Computed values

monoclinic Nb₆C₅ (space group C2/m), +3% equibiaxial strain in (010) / DFT (PBEsol) / density of states within about 0.4 eV of the Fermi level 0.349 states/eV per atom / energy relative to the unstrained cell 32.85 meV/atom / mean in-plane stress, positive in tension 14.16 GPa
HfTaCo₆Al₄ (space group Pmm2) / rev-vdW-DF2 / density of states within about 0.4 eV of the Fermi level 0.581 states/eV per atom / spin polarisation near the Fermi level 14.74 % / largest spin moment on one atom 0.532 μB
L11 CoPt, antiferromagnetic order between adjacent (11-20) planes / DFT (PBE) / density of states within about 0.4 eV of the Fermi level 1.825 states/eV per atom / largest spin moment on one atom 1.513 μB [experiment: CoPt (P4/mmm): ordered moment 1.7 μB (powder, for Co, neutron diffraction)]
InAgO (space group Cmme) / DFT (PBE) / density of states within about 0.4 eV of the Fermi level 0.133 states/eV per atom
TiMo₃Ge₈ (space group Pm), -3% [100] uniaxial strain / MS2 / density of states within about 0.4 eV of the Fermi level 0.368 states/eV per atom
Ti₃Co₂Ni₂Si₅ (space group Pmm2), +3% equibiaxial strain in (001) / DFT (PBEsol) / density of states within about 0.4 eV of the Fermi level 0.469 states/eV per atom
W₃MoSe₂Te₆ (space group Pm), +1% equibiaxial strain in (001) / PBE+D3(BJ) / density of states within about 0.4 eV of the Fermi level 0.304 states/eV per atom / energy relative to the unstrained cell 2.217 meV/atom / mean in-plane stress, positive in tension 1.519 GPa
CaMgCuS₃ (space group P-6) / r2SCAN meta-GGA (remark: doubtful) / density of states within about 0.4 eV of the Fermi level 0.500 states/eV per atom
MoReS₄ (space group P-3m1), at 1 GPa / rev-vdW-DF2 / density of states within about 0.4 eV of the Fermi level 0.443 states/eV per atom
ferberite (FeWO4) (space group P2/c), +1.6% uniaxial strain along [001] / BLYP / density of states within about 0.4 eV of the Fermi level 0.485 states/eV per atom / spin polarisation near the Fermi level -99.82 % / largest spin moment on one atom 3.563 μB [experiment: unstrained FeWO4 (P2/c): ordered moment 4.75 μB (for Fe, 30 K, neutron powder diffraction)]
HfV₃O₈ (space group Pmmm) / DFT (PBEsol) / density of states within about 0.4 eV of the Fermi level 0.550 states/eV per atom / spin polarisation near the Fermi level 94.40 % / largest spin moment on one atom 1.074 μB
TaW₃S₈ (space group Pmm2) / DFT-LDA / density of states within about 0.4 eV of the Fermi level 0.215 states/eV per atom
Ti₃Ru₈Al (space group R3m) / revPBE / density of states within about 0.4 eV of the Fermi level 1.114 states/eV per atom
CoRu₃Si₈ (space group Pmmm), constrained to the CoNi₃Si₈ lattice / r²SCAN+rVV10 / density of states within about 0.4 eV of the Fermi level 0.405 states/eV per atom
TiPt₃Al₈ (space group C222) / DFT (PBE) / density of states within about 0.4 eV of the Fermi level 0.500 states/eV per atom
Ta₂HfN₃ (space group P-6m2), constrained to the Ta₂NbN₃ lattice / LDA (VWN) / density of states within about 0.4 eV of the Fermi level 0.320 states/eV per atom
Ti2Nb3CrN6 (space group P3m1) / DFT (PBEsol) / density of states within about 0.4 eV of the Fermi level 0.431 states/eV per atom / spin polarisation near the Fermi level -0.33 % / largest spin moment on one atom 2.180 μB
delta-MoN (space group P6₃mc), -1% equibiaxial strain in (0001) / DFT-LDA / density of states within about 0.4 eV of the Fermi level 0.406 states/eV per atom / energy relative to the unstrained cell 3.872 meV/atom / mean in-plane stress, positive in tension -6.771 GPa
TaW₃Se₆Te₂ (space group Pm) / PBE+D3(BJ) (remark: doubtful) / density of states within about 0.4 eV of the Fermi level 0.278 states/eV per atom
RhAg4 (space group I4/m) / DFT (PBE) / density of states within about 0.4 eV of the Fermi level 0.554 states/eV per atom
WMoRuO₉ (space group P4mm) / DFT-LDA / density of states within about 0.4 eV of the Fermi level 0.298 states/eV per atom
ScMn₆Ge₆ (space group P6/mmm), +3% [1-100] uniaxial strain / DFT (PBE) / density of states within about 0.4 eV of the Fermi level 0.534 states/eV per atom / spin polarisation near the Fermi level 2.73 % / largest spin moment on one atom 2.068 μB / energy relative to the unstrained cell 9.254 meV/atom / uniaxial stress, positive in tension 6.792 GPa [experiment: ScMn6Ge6 (P6/mmm): ordered moment 2.12 μB (for Mn, at 1.5 K, by neutron diffraction, on a powder)]
FeBi (space group Cmcm) / DFT (PBEsol) (remark: not the ground state) / density of states within about 0.4 eV of the Fermi level 1.199 states/eV per atom / largest spin moment on one atom 2.111 μB
Ru₂IrNiSi₈ (space group P2/m) / SCAN / density of states within about 0.4 eV of the Fermi level 0.401 states/eV per atom
TiHf₂NbO₈ (space group P2) / DFT (PBE) (remark: doubtful: the average over energy may be far from the value at the Fermi level itself, and can even change the other way) / density of states within about 0.4 eV of the Fermi level 0.318 states/eV per atom / spin polarisation near the Fermi level 60.07 %
HfZr₂N₃ (space group P-3m1), +2.4% [11-20] uniaxial strain / WC / density of states within about 0.4 eV of the Fermi level 0.322 states/eV per atom
W₃ZrS₄Se₄ (space group P-6m2) / DFT (PBEsol) / density of states within about 0.4 eV of the Fermi level 0.236 states/eV per atom
La₇Pd₃ (space group P6₃mc) / r2SCAN meta-GGA / density of states within about 0.4 eV of the Fermi level 1.106 states/eV per atom
Ta₃VS₁₀ (space group Pmm2) / PBE+SOC / density of states within about 0.4 eV of the Fermi level 0.466 states/eV per atom
HfSnSe4 (space group I41/a) / DFT (PBE) (remark: doubtful) / density of states within about 0.4 eV of the Fermi level 0.267 states/eV per atom
W3MoSi8 (space group P2/m), +0.8% uniaxial strain along [001] / DFT (PBEsol) / density of states within about 0.4 eV of the Fermi level 0.127 states/eV per atom / energy relative to the unstrained cell 1.246 meV/atom / uniaxial stress, positive in tension 3.710 GPa
Sn4S5Se3 (space group Cm), on the lattice of Mo4S5Se3 / PBE+D3(BJ) / density of states within about 0.4 eV of the Fermi level 0.395 states/eV per atom